Task: estimate the DFT-PBE result for orthorhombic Ba2OI2 (Cmmm, #65) (+1% [010] uniaxial strain).
Answer: lattice parameter a 6.158 angstrom, lattice parameter b 15.15 angstrom, cell parameter along the c axis 3.889 angstrom, density 4.985 g cm⁻³, mean NN distance 3.062 angstrom and smallest first-neighbour distance of barium 2.627 angstrom

Q: What does DFT-PBEsol give for trigonal Li2FeP2Se6 (P312, #149)?
A: The density is 4.395 g cm⁻³, the mean NN distance is 2.342 angstrom, the lattice parameter a is 6.280 angstrom, the cell parameter along the c axis is 6.698 angstrom and the avg. 1NN shell distance (Se site) is 2.215 angstrom.

Q: What does TPSS give for monoclinic SnGe (P2/c, #13)?
A: The average volume per atom is 23.4 A^3/atom.

Q: What does DFT-PBEsol give for MgZnTi2O6 (R3) (on the lattice of MgZnHf2O6)?
A: The calculated E_gap is 3.12 eV.

Q: What does DFT-r2SCAN give for LaScGa2O6 (I-42m)?
A: The average volume per atom is 11.0 A^3/atom.

Task: estimate the PET-OMAD-S (machine-learned potential) result for hexagonal Mg2PtHg (P6_3/mmc, #194) (remark: without LO-TO splitting).
Answer: highest phonon wavenumber at q = 0 (without LO–TO splitting) 330 cm-1

Task: estimate the DFT-r2SCAN result for monoclinic YAl3O6 (C2/m, #12) (biaxial ε∥ = -3.6%, (001) plane).
Answer: lattice parameter a 10.29 angstrom, lattice parameter b 3.138 angstrom, cell parameter along the c axis 6.965 angstrom, density 4.080 g cm⁻³, mean NN distance 1.804 angstrom and smallest first-neighbour distance of yttrium 2.199 angstrom

Q: What does GW (G₀W₀@PBEsol) give for cubic Zr3HfO8 (P-43m, #215)?
A: The calculated minimum direct band gap is 5.783 eV.

Q: What does revPBE give for a free-standing 2D crystal of Ga2SeS (-1% in-plane biaxial strain) (remark: doubtful)?
A: The ionization potential (IP) is 6.19 eV.

Task: estimate the DFT-PBEsol result for Nb3CrN4 (C2/m) (remark: not the ground state).
Answer: mean distance between the niobium site and the 6 closest atoms 2.190 angstrom

Q: What does vdW-DF-cx give for WC-type MoP?
A: The average volume per atom is 14.4 A^3/atom.
In the lab, it shows a volume of 14.35 Å³/atom (diffraction).

Q: What does DFT-PBE give for tetragonal PbFI (P4/nmm, #129)?
A: The frequency of the lowest Γ-point optical mode (negative values denote imaginary frequencies) is 32.66 cm-1, the relative permittivity εr (electronic contribution, averaged over directions) is 5.071 and the directionally averaged long-wavelength refractive index is 2.252.

Task: estimate the SCAN result for cubic Li2AuSn (F-43m, #216) (pressurized to 1.5 GPa).
Answer: density of states within about 0.2 eV of the Fermi energy 0.231 states/eV per atom and ⟨vF⟩ 11.19 10⁵ m/s

Q: What does DFT-PBEsol give for cubic FeF3 (Pm-3m, #221) (biaxial ε∥ = +1.6%, (001) plane)?
A: The average volume per atom is 14.8 A^3/atom.
When unstrained FeF3 (R-3c) is measured, the volume is 12.98 Å³/atom (diffraction).

Task: estimate the rVV10 result for BiI3-type FeCl3 (+1% [11-20] uniaxial strain) (remark: not the ground state).
Answer: maximum local spin moment 3.808 Bohr magnetons, ΔE vs. the undeformed cell 0.281 meV/atom and uniaxial stress (+ tensile, − compressive) 0.390 GPa
In the lab, unstrained FeCl3 (R-3) shows an ordered moment of 4.3 μB (for Fe, 4.2 K, neutron diffraction).

Q: What does PW91 give for hexagonal NbW2C3 (P-6m2, #187) (P3m1 configuration, 33% heteroatomic pairs)?
A: The average volume per atom is 12.4 A^3/atom.

Task: estimate the DFT-PBEsol result for trigonal In4SbAs3 (P3m1, #156).
Answer: E_f -0.15 eV/atom

Task: estimate the MACE-MPA-0 (machine-learned potential) result for Bi2PbSnO6 (R-3).
Answer: bulk modulus K 69 GPa

Task: estimate the PET-OMat-S (machine-learned potential) result for monoclinic Hg4Cr2As3I3 (Pm, #6) (biaxial ε∥ = -0.75%, (100) plane).
Answer: ΔE vs. the undeformed cell 0.321 meV/atom and average in-plane stress (σxx + σyy)/2 (tensile > 0) -0.207 GPa

Q: What does EAM (force field) give for NiCoPt2 (Cmmm) (-2% biaxial strain in the (010) plane)?
A: The ΔE vs. the undeformed cell is 5.356 meV/atom and the average in-plane stress (σxx + σyy)/2 (tensile > 0) is -3.459 GPa.

Task: estimate the DFT-PBEsol result for cubic Ti4PdPt3Sn4 (P-43m, #215) (+6.75% shear deformation between [110] and [001]).
Answer: harmonic average of the effective mass of holes over crystal directions 0.766 m₀, ΔE vs. the undeformed cell 18.75 meV/atom and shearing stress 4.556 GPa

Q: What does r2SCAN+rVV10 give for tetragonal SnPbO2 (P4mm, #99) (biaxial ε∥ = -3%, (001) plane)?
A: The average volume per atom is 17.9 A^3/atom.

Task: estimate the rVV10 result for trigonal TaWMoS6 (P3m1, #156) (biaxial ε∥ = +1.5%, (0001) plane).
Answer: calculated E_gap 0.00 eV

Task: estimate the DFT (LDA) result for rhombohedral H2TaNbS6 (R3, #146).
Answer: calculated E_gap 0.00 eV